Calculations on CuFeH₄ in #65 with PBEsol yield a volume per atom of 6.8 Å³/atom.

With r2SCAN, we obtain for Mg₂SSe in #156 a volume per atom of 24.3 Å³/atom.

Calculations on Cd₄S₃Se in #156 with Stillinger-Weber (force field) yield a volume per atom of 25.5 Å³/atom.

With PBEsol, we obtain for In₆GaTe₆Se in #160 (+2% biaxial strain in the (0001) plane) a volume per atom of 28.3 Å³/atom.

Calculations on cubic SrZrO₃ in #221 (at 5 GPa, started as Pm-3m) with PBEsol yield a volume per atom of 13.7 Å³/atom. When SrZrO3 (Pnma) at ambient pressure is measured, the volume is 13.79 Å³/atom (diffraction).

Calculations on Pd in #225 with PBEsol yield a volume per atom of 14.6 Å³/atom. Experimentally, it has a volume of 14.71 Å³/atom (diffraction).

Calculations on TlNbO₄ in #65 with PBE yield a volume per atom of 13.8 Å³/atom.

Calculations on Lu2TaNbO8 in P2 (-0.75% uniaxial strain along [100]) with PBE yield a volume per atom of 12.2 Å³/atom.

With PET-OMAD-S+D3(BJ) (machine-learned potential), we obtain for ilmenite CdSnO3 in R-3 a volume per atom of 12.8 Å³/atom.

With PET-OMat-S (machine-learned potential), we obtain for Co4Ge7Si in C2 (+0.75% uniaxial strain along [100]) a volume per atom of 14.4 Å³/atom.

With PBEsol, we obtain for Ta₂O₅ in #25 (+1.5% uniaxial strain along [010]) a volume per atom of 12.5 Å³/atom. Measurements on unstrained Ta2O5 (Pmmm) find a volume of 12.73 Å³/atom (diffraction).

With r2SCAN+D3(BJ), we obtain for LaYAl₂O₆ in #121 (+3% biaxial strain in the (100) plane) a volume per atom of 10.9 Å³/atom.